Calculated properties

[DFT-LDA] monoclinic ScB2N3 (space group #12) (remark: doubtful: the cells may differ in a second way, such as a distortion that only some of them made, so their differences needn't come from the stated change): electron effective mass m* = 0.97 mₑ
[r2SCAN meta-GGA] orthorhombic Pb3In5 (space group #21): V/N = 28 Å3/atom
[rSCAN] trigonal Ti2MoCu3 (space group #156), P = 15 GPa: average DOS within approximately ±0.2 eV of the Fermi level = 0.850 states/eV per atom
[HSE06@PBE] monoclinic Bi3AlO6 (space group #8): calculated VBM–CBM gap = 2.4 eV
[DFT (PBE)] monoclinic W4SeS7 (space group #8), ε_biax = -2.4% in the (100) plane (remark: doubtful): electron effective mass m* = 0.43 mₑ
[DFT (PBEsol)] ZnSnN2 (space group R3m): E_f = 0.0 eV/atom
[PET-MAD-S 1.6 (machine-learned potential)] tetragonal Sr2AsH (space group #123): elastic stiffness coefficient c44 = 18.86 GPa, Poisson's ratio (Hill) = 0.203, longitudinal acoustic velocity (polycrystalline average) = 4.370 km/s, polycrystalline shear wave velocity = 2.668 km/s, elastic Debye temperature θD = 295.1 K
[DFT (PBEsol)] orthorhombic CdSO4 (space group #63), at the lattice parameters of CaSO4: lowest zone-centre optic mode frequency (negative when imaginary) = 43.80 cm-1, relative permittivity εr (electronic contribution, averaged over directions) = 3.164, zero-frequency electronic refractive index (directional average) = 1.779
[DFT (PBEsol)] monoclinic MgMnTe2 (space group #8), +0.75% [001] uniaxial strain: magnetic moment = 0.0 μB per atom
[PET-MAD-S 1.6 (machine-learned potential)] Ta3Ti2V2C7 (space group R-3m), -0.75% biaxial strain in the (11-20) plane: V/N = 10 Å3/atom
[PET-MAD-S 1.6 (machine-learned potential)] 3C-SiC (space group F-43m): V/N = 10 Å3/atom; vs experimental value: volume 10.35 Å³/atom (diffraction)
[r2SCAN meta-GGA] orthorhombic AgCuS (space group #63), -1.2% [100] uniaxial strain: calculated VBM–CBM gap = 0.3 eV; vs experimental value: unstrained AgCuS (room-temperature orthorhombic (beta), Cmc21): band gap 1.25 eV (powder, 300 K, diffuse reflectance)
[DFT (PBE)] Sr (space group Im-3m): bulk modulus = 12 GPa; vs experimental value: Sr (Fm-3m): bulk modulus 11.8 GPa
[CHGNet 0.3.0 (machine-learned potential)] ferroelectric NaNO2, +0.8% [010] uniaxial strain (remark: doubtful: it relaxed to a cell whose proportions differ from the given one's by over 8%): elastic strain energy = 0.122 meV per atom, longitudinal stress in uniaxial tension (+) or compression (−) = 0.360 GPa
[PET-OMat-S (machine-learned potential)] tetragonal HfGe5N8 (space group #82): lowest zone-centre optic mode frequency (negative when imaginary) = 56.85 cm-1
[SevenNet-l3i5 (machine-learned potential)] tetragonal Pb2ZrNbO6 (space group #123): bulk modulus = 152 GPa
[DFT (PBEsol)] orthorhombic CdZnH2F2 (space group #65), at the lattice parameters of MgZnH2F2: calculated VBM–CBM gap = 0.6 eV
[optB88-vdW] orthorhombic BiCoO2S (space group #25), P = 4.5 GPa: calculated VBM–CBM gap = 0.0 eV
[HSE06@PBE] orthorhombic Cs2S3 (space group #36), shear strain of +5.4% between the [010] and [001] directions: calculated VBM–CBM gap = 2.4 eV
[MACE-MPA-0 (machine-learned potential)] Al3Ag (space group Pm-3m), on the lattice of Pt3Ag: longitudinal acoustic velocity (polycrystalline average) = 5.140 km/s, polycrystalline shear wave velocity = 1.841 km/s, elastic Debye temperature θD = 247.6 K
[DFT (PBE)] monoclinic Bi3As (space group #8) (remark: doubtful): average DOS within approximately ±0.2 eV of the Fermi level = 0.082 states/eV per atom
[GFN1-xTB (tight binding)] MoSSe (space group P-6m2), -1.5% uniaxial strain along [11-20]: elastic strain energy = 1.765 meV per atom, longitudinal stress in uniaxial tension (+) or compression (−) = -2.017 GPa
[r2SCAN meta-GGA] chalcopyrite AgGaS2 (space group I-42d): m.p. = 1279 K; vs experimental value: melting point 998 °C (chalcopyrite)
[DFT (PBE)] orthorhombic Ni2Ag3Cu2Ga (space group #47), -3% (001) biaxial strain, out-of-plane dimension fixed: total density of states (TDOS) at EF = 0.278 states/eV per atom
[r2SCAN meta-GGA] orthorhombic Au7Ag (space group #47), +1.5% [001] uniaxial strain: calculated VBM–CBM gap = 0.0 eV
[r2SCAN meta-GGA] Cu2AgSn (space group Fm-3m), +4.5% shear strain between [110] and [001]: calculated VBM–CBM gap = 0.0 eV
[DFT (PBE)] ScNb (space group R-3m): E_f = 0.2 eV/atom
[DFT (PBE)] orthorhombic SnGeO4 (space group #65), -3% [001] uniaxial strain: elastic strain energy = 9.647 meV per atom, longitudinal stress in uniaxial tension (+) or compression (−) = -9.274 GPa
[PBE+U] Gd2Fe15Al2 (space group R-3m): a-axis lattice constant = 8.395 angstrom, length of lattice vector c = 12.57 angstrom
[DFT (PBEsol)] trigonal C3Si (space group #156): V/N = 8 Å3/atom
[PET-OMat-S (machine-learned potential)] monoclinic Ta2W3 (space group #12): bulk modulus = 248 GPa
[EAM (force field)] tetragonal Zr2Ni (space group #140), P = 1.5 GPa: V/N = 18 Å3/atom; vs experimental value: Zr2Ni (I4/mcm) at ambient pressure: volume 18.47 Å³/atom (diffraction)